We ran LDA+U on W-site vanadium (next to 6 S) in ordered WS$_{1.5}$Se$_{0.5}$ (space group P3m1) (V doping level: 25%) and found that its net spin moment of the cell is 1 μB and its largest spin moment on one atom is 1.123 μB.
We ran PBE+D3(BJ) on ScSb$_3$Te$_6$ (space group Cm) and found that its lattice constant a is 7.298 Å, its lattice constant b is 4.214 Å and its lattice constant c is 20.19 Å.
In experiments on ScN (Fm-3m), the volume is 11.46 Å³/atom (diffraction). We ran GGA-PBE on rock salt ScN and found that its volume is 11 Å³/atom.
When a (010)-oriented Sn$_2$Sb$_2$Se$_5$ surface (space group Cm) (d$_{slab}$ = 11.8 Å) is calculated with HSEsol, the electron affinity is 3.8 eV.